DFT results

r2SCAN predicts that NaHFCl(11-20) (R3m) (thickness t = 4.1 Å) has an E_vac − E_CBM of 1.61 eV. PBEsol gives a sheet of Hf3ZrSeS7 an E_vac − E_CBM of 5.18 eV. PBEsol gives NaNbO3 (R3c) an average volume per atom of 12.0 Å³/atom. In experiments on NaNbO3 (R3c), the volume is 11.93 Å³/atom (84 K, diffraction). TPSS gives Ca2Si2As3Br3 (Cm) a calculated band gap of 0.00 eV. PET-OMat-S (machine-learned potential) gives WMoN2 (P3m1) a bulk modulus B_0 of 277 GPa. PBEsol predicts that Fe4Cu2PtNi (Amm2) has an average volume per atom of 11.8 Å³/atom. PBEsol gives Au substituting for Cd in wurtzite CdS (P63mc) (1 in 18) (remark: doubtful: the moment doesn't fit the electron count, so bands are partly filled on this k-mesh) a net spin magnetic moment per cell of 0.750 μB and a highest spin moment of any atom of 0.190 μB. PBEsol gives zinc-blende SiGe(1 1 0) (F-43m) (H-capped slab of thickness 15.7 Å) an excess energy per unit surface area vs. the bulk and free H2 molecules of 0.294 J m⁻². RPBE gives In2TeS(1 0 0) (Pmn2_1) (thickness t = 4.2 Å) (remark: doubtful: it includes the strain energy of another functional's geometry) a specific surface energy of -0.10 J m⁻². PBEsol gives Y2GeSiO7 (Cm) (remark: doubtful: it includes the strain energy of another functional's geometry) a formation enthalpy of -2.96 eV per atom. SCAN gives zinc-blende AlSb(1 1 0) (thickness t = 8.7 Å) an E_vac − E_CBM of 4.22 eV. When it is measured, the electron affinity is 3.6 eV ((110) face, photoelectric threshold minus the band gap). revPBE predicts that HfSiO4(0 1 0) (Cmmm) (thickness t = 13.0 Å) has an E_vac − E_CBM of 5.48 eV. PBE gives the (010) surface of Pt2GeSi (Pmc21) (18.2 Å film) a specific surface energy of 1.58 J m⁻². PW91 predicts that a neutral Ta-on-Sc antisite in ScTaC2 (R-3m) (28-atom cell) has an electronic density of states near the Fermi level (within about 0.4 eV) of 0.180 states/eV per atom. PBE gives a neutral vacancy on the O sublattice (V_{O}) (3-fold site) in monoclinic HfO2 (24-site supercell, μ_Hf at the Hf-rich limit) a defect formation enthalpy ΔH_f of 1.14 eV. r2SCAN gives TaAs2 (C2/m) a formation enthalpy of -0.54 eV per atom.